Simulation summary

Compound	Space group	System	Theory	Result	experimental value
BaRu₂O₆	P3̄1m	-	r2SCAN	ρ_calc 5.38 g/cc; energy relative to competing phases -34 meV per atom; crystal binding energy relative to isolated atoms 5.19 eV per atom	-
Sc₂In₄O₉	P3̄c1	-	r2SCAN	static dielectric constant κ 14.2	-
Ca2GeO4	P-3m1	(11-22) surface	r2SCAN	specific surface energy 1.13 J/m^2	-
Ba₂Cd₃In	Cm	-	r2SCAN+rVV10	hyperbolic bandwidth 0.00 eV; chroma C* 7; L* value 78.7; a* 3; yellowness (b*) 7; minimum plasma energy over polarizations 2.37 eV	-
Mg₂Ge₃O₈	C2/m	-	r2SCAN	shear modulus 65 GPa; E 171.2 GPa	-
ZnInGaSe₄	I4̄	temperature: 300, mass of: Zn, mass: 300.0	Boltzmann equation in r2SCAN+rVV10, with Zn's mass set to 300	average lattice thermal conductivity at 300 K (BTE, r2SCAN) with the atomic mass of one element changed 4.45 W m-1 K-1; lattice thermal conductivity along the most conductive direction at 300 K (BTE, r2SCAN, atomic mass of one element changed) 4.56 W m-1 K-1; κ_lat along the lowest-conductivity axis (T = 300 K, BTE, r²SCAN, mass of one atomic species changed) 4.24 W m-1 K-1; κ_L,max/κ_L,min at 300 K (r²SCAN, BTE, mass of one element modified) 1.08; r2SCAN BTE isotope-pure κ_ph at T = 300 K, averaged over directions, with one element assigned a different mass 4.71 W m-1 K-1; average phonon linewidth-to-frequency ratio at 300 K from the r2SCAN Boltzmann transport equation with the mass of one element modified 0.97 %	-
ordered Cs₀.₅Rb₀.₅O	P6̄2m	-	an optimally tuned hybrid with spin-orbit coupling	computed band gap 5.47 eV	-
Cu₅Zn₂Ge	Pm	-	linear response in r2SCAN	EPC constant λ calculated with r2SCAN 0.30	-
BiSb₂Se₄	Cmcm	-	HSE06	computed band gap 0.00 eV	-
BaSe₃	P4̄2₁m	temperature: 300	HSE06	κ_L along c at 300 K (HSE06, phonon BTE) 0.80 W m-1 K-1	thermal conductivity = 1.07 W/(m K) (polycrystal, 295 K, total thermal conductivity of a semiconductor)
Ta₂N	P3̄1m	-	r2SCAN	ρ_ph(300 K) along the most conductive axis 18.89 micro-ohm cm	-
CaHgO₂	R3̄m	temperature: 300, bands: hse06, carriers: electrons, doping: 19	AMSET (r2SCAN's bands fitted to HSE06's, with spin-orbit coupling)	AMSET-predicted Seebeck coefficient α at 300 K for 10¹⁹ cm⁻³ electron doping -368 μV K⁻¹; peak n-type thermoelectric power factor S²σ at 300 K from AMSET 24.2 μW/(cm K²); (S²σ)_max along the best-performing axis (n-type, T = 300 K, AMSET) 33.5 μW/(cm K²); n-type power factor anisotropy at 300 K (AMSET, best-axis peak over worst-axis value at the same doping) 5.8; peak n-type ZT at 300 K with an assumed lattice thermal conductivity 0.52	-
La₃Ni₂B₂N₃	I4/mmm	-	linear response in r2SCAN	electron-phonon coupling constant 0.47	-
ordered Hg₀.₂Cd₀.₈Te	R3m	-	r2SCAN	κ_L along the highest-κ direction at 300 K (r2SCAN, BTE) 1.66 W m-1 K-1	-
ordered Cd₀.₈Zn₀.₂Se	R3m	-	HSE06	computed smallest direct gap 1.57 eV; computed band gap including spin-orbit coupling 1.43 eV	-
Ba₂MnZn₂Sb₂O₂	I4/mmm	-	r2SCAN	ρ_calc 6.27 g/cc; energy relative to competing phases 33 meV per atom; crystal binding energy relative to isolated atoms 3.76 eV per atom; DOS at the Fermi level 0.04 per eV per atom	-